DFT results

formula, symmetry, system, method, remark, result, lab value
ordered AlP0.5As0.5, Pmn21, under uniaxial strain of -2.4% in the [010] direction, DD-r2SCANH, -, theoretical smallest valence-to-conduction band gap at the same k-point 2.377 eV, -
CO2 (carbon dioxide), P42/mnm, P = 1 GPa, DD-r2SCANH, -, theoretical smallest valence-to-conduction band gap at the same k-point 12.32 eV, -
SiO2 (silica), Cc, -, WC, -, theoretical smallest valence-to-conduction band gap at the same k-point 6.155 eV, "SiO2 (P42/mnm): optical gap 8.75 eV (single crystal, 290 K, optical absorption threshold)"
wurtzite boron phosphide, P63mc, strained +4.5% in shear between [1-100] and [11-20], rSCAN, -, theoretical smallest valence-to-conduction band gap at the same k-point 2.307 eV, "BP (F-43m): smallest direct gap 4.25 eV (film, photo- and electroreflectance)"
Cd5HgS3Te3, Cm, -, LDA, doubtful: the gap is so narrow that the bands may be crossed or inverted, theoretical smallest valence-to-conduction band gap at the same k-point 0.048 eV, -
Ag2HfSO6, Fm-3m, -, HSE06, -, theoretical smallest valence-to-conduction band gap at the same k-point 4.342 eV; harmonic average of the effective mass of holes over crystal directions 2.381 m0, -
IrAuS4, P2/m, under biaxial strain of +0.75% in the (001) plane, ωB97X, -, theoretical smallest valence-to-conduction band gap at the same k-point 6.073 eV, -
TiPt2S6, P-31m, -, HSE06, -, theoretical smallest valence-to-conduction band gap at the same k-point 1.674 eV, -
Al3B4N7, R3m, +0.5% uniaxial strain along [11-20], PBEsol, -, theoretical smallest valence-to-conduction band gap at the same k-point 3.815 eV, -
C22H14N2, P21/c, at 4 GPa, r2SCAN0, -, theoretical smallest valence-to-conduction band gap at the same k-point 3.471 eV, -
Cd2BiPS6, Cmc21, -, HSE06, -, theoretical smallest valence-to-conduction band gap at the same k-point 1.937 eV, -
Bi2SbGaS6, R3m, P = 3 GPa, HSE06+D3(BJ), -, theoretical smallest valence-to-conduction band gap at the same k-point 0.805 eV; harmonic average of the effective mass of holes over crystal directions 0.284 m0, -
SbNS2F6, C2/m, P = 2 GPa, B3LYP, -, theoretical smallest valence-to-conduction band gap at the same k-point 3.865 eV, -
ordered YGa2Sc0.5Al0.5N4, Amm2, under uniaxial strain of -2% in the [001] direction, PBEsol, -, theoretical smallest valence-to-conduction band gap at the same k-point 1.787 eV, -
Sr2NbIrO6, Fm-3m, -, DD-r2SCANH, -, theoretical smallest valence-to-conduction band gap at the same k-point 3.064 eV, -
Ba3GeO5, P-43m, -, HSE06, -, theoretical smallest valence-to-conduction band gap at the same k-point 3.828 eV; Hill shear modulus 25.48 GPa; Young's modulus E in the Hill approximation 68.83 GPa; elastic tensor component C11 100.7 GPa; elastic tensor component C12 64.85 GPa; elastic tensor component C44 32.28 GPa, -
LaLuS3, Pnma, -, sX-LDA, -, theoretical smallest valence-to-conduction band gap at the same k-point 3.150 eV, -
ordered Sn2PbS0.5Te2.5, P3m1, under uniaxial strain of +3% in the [11-20] direction, PBE0, -, theoretical smallest valence-to-conduction band gap at the same k-point 1.116 eV, -
Sr2CdF6, Cmce, -, GW (G0W0 from r2SCAN), -, theoretical smallest valence-to-conduction band gap at the same k-point 7.917 eV, -
C8H8ClNO6, P-1, P = 2 GPa, HSE06+D3, -, theoretical smallest valence-to-conduction band gap at the same k-point 3.944 eV, -
Sr2Bi2O2Se3, C2/m, under biaxial strain of -1.5% in the (001) plane, r2SCAN, -, theoretical smallest valence-to-conduction band gap at the same k-point 1.625 eV, -
CaGa2Se2Te2, Cccm, -, r2SCAN, -, theoretical smallest valence-to-conduction band gap at the same k-point 1.418 eV, -
RbLaO2, R-3m, -, LDA, -, theoretical smallest valence-to-conduction band gap at the same k-point 3.279 eV, -
AuPbTeF, P4/nmm, in the unit cell of AgPbTeF, PBEsol, -, theoretical smallest valence-to-conduction band gap at the same k-point 0.855 eV, -
Ca2C, Fm-3m, -, optB86b-vdW, -, theoretical smallest valence-to-conduction band gap at the same k-point 0.165 eV, -
CaTeO3 (calcium tellurite), P21/c, in the unit cell of SrTeO3, HSE06, -, theoretical smallest valence-to-conduction band gap at the same k-point 5.211 eV, -
YSc6InN8, C2/m, -, r2SCAN, -, theoretical smallest valence-to-conduction band gap at the same k-point 0.796 eV, -
In2S3 (indium(III) sulfide), Cc, -, CAM-B3LYP, -, theoretical smallest valence-to-conduction band gap at the same k-point 5.375 eV, "In2S3 (β, I41/amd): smallest direct gap 2.03 eV (300 K, optical)"
MgGaSiN3, Cc, under biaxial strain of +2% in the (001) plane, optB88-vdW, -, theoretical smallest valence-to-conduction band gap at the same k-point 3.540 eV, -
Bi3SbO2S4, Cm, P = 3 GPa, sX-LDA, -, theoretical smallest valence-to-conduction band gap at the same k-point 1.503 eV, -
ordered Zr0.5Hf0.5S1.75Se0.25, Cm, P = 4 GPa, PBEsol, doubtful: the gap is so narrow that the bands may be crossed or inverted, theoretical smallest valence-to-conduction band gap at the same k-point 0.065 eV, -
Mg2CdI6, C2/m, P = 2 GPa, LDA, -, theoretical smallest valence-to-conduction band gap at the same k-point 2.299 eV, -